Calculated properties

* Y3Sb2Te, (10-10) film, about 11 Å thick ({211} on the underlying cubic axes): r2SCAN meta-GGA calculated band gap 0.0 eV
* ordered Ge0.5Si0.5C in Ama2, No. 40, (100) surface, film 7.9 angstroms in thickness: DFT (PBEsol) (remark: doubtful: the gap is so narrow that the bands may be crossed or inverted) calculated band gap 0.1 eV
* CN2Ti6 in P4_2/mnm, No. 136, (001) surface, film 4.6 angstroms in thickness: HSE06 hybrid DFT calculated band gap 0.0 eV
* MnPt2Zn8 in Immm, No. 71, (010) surface, film 10.5 angstroms in thickness: SOGGA (remark: not the ground state) calculated band gap 0.0 eV
* Ge4NiOsY2 in Pm, No. 6: HSE06 hybrid DFT calculated band gap 0.0 eV
* AgAsGa2S2 in F222, No. 22: M06-SX calculated band gap 1.3 eV
* BaMgO8S2 in R-3, No. 148: RS-DDH calculated band gap 10.0 eV
* MnPSe4 in C2/m, No. 12: HSE12s calculated band gap 0.0 eV
* Sc2Pd2Ge3 in Cmcm, (110) surface, 7.8 Å film: HSEsol calculated band gap 0.0 eV
* CaNi2In2 in C2/m, (010) surface, 7.9 Å film: HSE12s calculated band gap 0.0 eV
* Mn2NiO8 in P-3, No. 147: LDA+U+SOC calculated band gap 1.3 eV
* CaGeMg in Pnma, No. 62, (100) surface, film 18.5 angstroms in thickness: r2SCAN meta-GGA calculated band gap 0.3 eV
* Br5InK4 in I4/m, No. 87, (001) surface, film 6.5 angstroms in thickness: HSE06 hybrid DFT calculated band gap 4.6 eV
* Co2SiTi, thin (110)-oriented layer, roughly 8 Å in thickness, outermost Co sites occupied by Fe: r2SCAN meta-GGA calculated band gap 0.0 eV
* AgFSrTe in P4/nmm, No. 129: HSE06 hybrid DFT calculated band gap 2.2 eV
* AuBa2 in I4/mcm, No. 140, (100) surface, film 15.7 angstroms in thickness: HSEsol calculated band gap 0.0 eV
* Mg5Zr4 in I4/mmm, No. 139: HSEsol calculated band gap 0.0 eV
* Ag2Pt3 in I4/mmm, No. 139, (110) surface, film 3.9 angstroms in thickness: HSE06 hybrid DFT calculated band gap 0.0 eV
* As8Au4Ba3Sr3Zn4 in C2/m, No. 12: r2SCAN meta-GGA calculated band gap 0.0 eV
* HfN5Y4 in I4/m, No. 87, (110) surface, film 21.3 angstroms in thickness: HSE06 hybrid DFT calculated band gap 0.0 eV
* LiAlSe2 (lithium aluminum diselenide) in Pna2_1, No. 33: HSEsol calculated band gap 4.1 eV [expt.: band gap 3.6 eV (powder, optical band gap)]
* AlAuCaSr in Amm2, No. 38, (010) surface, film 4.4 angstroms in thickness: BLYP calculated band gap 0.0 eV
* Hf2ZrIrAu2Al3 in Amm2, (010) surface, 11.6 Å film: HSE06 hybrid DFT calculated band gap 0.0 eV
* NbSiY in I4/mmm, No. 139, (001) surface, film 15.5 angstroms in thickness: vdW-DF-C09 calculated band gap 0.0 eV
* Cl3HMn in P-1, No. 2, 2D sheet, 2L: HISS (remark: not the ground state) calculated band gap 5.7 eV
* InS2Sb in R-3m, No. 166: BEEF-vdW calculated band gap 0.0 eV
* Zr5MoRh4 in P4/mmm, (110) surface, 4.7 Å film: DFT (PBEsol) calculated band gap 0.0 eV
* K2Hg2AsSb in P3m1, (11-20) surface, 9.3 Å film: DFT (PBEsol) calculated band gap 0.8 eV
* InPd2Zr, thin (110)-oriented layer, roughly 7 Å in thickness, outermost In sites occupied by Pb: TASK calculated band gap 0.0 eV
* Cs2F6H3Tl in C2/m, No. 12: RS-DDH calculated band gap 8.7 eV
* Cu4NaS3Se in P3m1, No. 156: AM05 calculated band gap 0.0 eV
* Sr2Pd2Ga in Immm, (100) surface, 8.6 Å film: DFT (PBEsol) calculated band gap 0.0 eV